Simulation summary

Within DFT (LDA), Zn6Se5Te (space group R3, rhombohedral) is found to have an electron effective mass m* of 0.09 m0. ZrVS4 (space group P-3m1, trigonal) was studied in DFT-PBE, where its N(E) within ~0.4 eV of E_F equals 0.420 states/eV per atom, its spin polarisation of the electronic states near the Fermi level equals 72.32 % and its maximum site-projected spin moment equals 1.143 μB. Within DFT-HSE06, AuInCr4S8 (space group F-43m, cubic) (AFM stacking of FM (001) layers) is found to have a calculated energy gap of 1.51 eV. Within DFT-PBEsol, cubic AlPt3 (remark: without LO-TO splitting) is found to have a highest optical phonon frequency at Γ of 223 1/cm. Within DFT-PBE, MgZr2O5 (space group Cmcm, orthorhombic) (+1.5% equibiaxial strain in (001), other strain components zero) is found to have an electron effective mass m* of 1.63 m0. Within revPBE, CoFe (space group P2_1/m, monoclinic) is found to have a N(E) within ~0.2 eV of E_F of 0.841 states/eV per atom, a Fermi velocity averaged over the Fermi surface of 3.350 10⁵ m/s, a spin polarisation of the electronic states near the Fermi level of -63.64 % and a maximum site-projected spin moment of 2.589 μB. Experiment gives CoFe (Pm-3m) an ordered moment of 2.8 μB (for Fe, ordered alloy, approximate, neutron diffraction and magnetization). Within optB88-vdW, HfTe2 (space group P6_3mc, hexagonal) is found to have a V/N of 32.2 Å^3/atom. Within MACE-MPA-0 (machine-learned potential), Ti3TaSi4 (space group Pmmm, orthorhombic) (uniaxial strain ε = -3.6% along [001]) is found to have a V/N of 14.9 Å^3/atom. SrZrO3 (space group Pnma, orthorhombic) (ε = -3% along [010], all other strain components zero) was studied in DFT-PBEsol (remark: doubtful), where its harmonic mean of the directional hole effective masses equals 1.483 m0. RbAgIn2Br8 (space group P-1, triclinic) (P = 2 GPa) was studied in DFT-r2SCAN, where its first-shell In bond distance (max.) equals 2.814 angstrom and its volume change equals -7.568 %. Within PBE0@PBE, ZnSnO3 (space group C2/m) (at 6 GPa) is found to have a calculated energy gap of 3.29 eV. In the lab, ZnSnO3 (R-3) at ambient pressure shows an optical gap of 3.7 eV (at an unstated temperature, by optical absorption). Within DFT-PBEsol, a sheet of HfSnS2Te2 (-3% uniaxial strain in its plane, at right angles to a shortest lattice vector) is found to have an a of 3.768 angstrom, a lattice constant b of 6.591 angstrom, a mean NN distance of 2.629 angstrom, a thickness excluding van der Waals radii of 3.346 angstrom, a minimum distance from Te to its nearest neighbors of 2.869 angstrom and a first-shell Te bond distance (max.) of 2.957 angstrom. osbornite (TiN) was studied in DFT-PBE, where its V/N equals 9.6 Å^3/atom. Experiment gives it a volume of 9.51 Å³/atom (diffraction). tetragonal BaNi2As2 (space group I4/mmm, tetragonal) (P = 4 GPa) was studied in MACE-MPA-0 (machine-learned potential), where its V/N equals 19.1 Å^3/atom. GeBiSbTe4 (space group I-4m2, tetragonal) was studied in PET-OMat-S (machine-learned potential), where its V/N equals 33.2 Å^3/atom. Within DFT-PBEsol, B2Al5As5Sb2 (space group R3m, rhombohedral) is found to have a V/N of 21.4 Å^3/atom.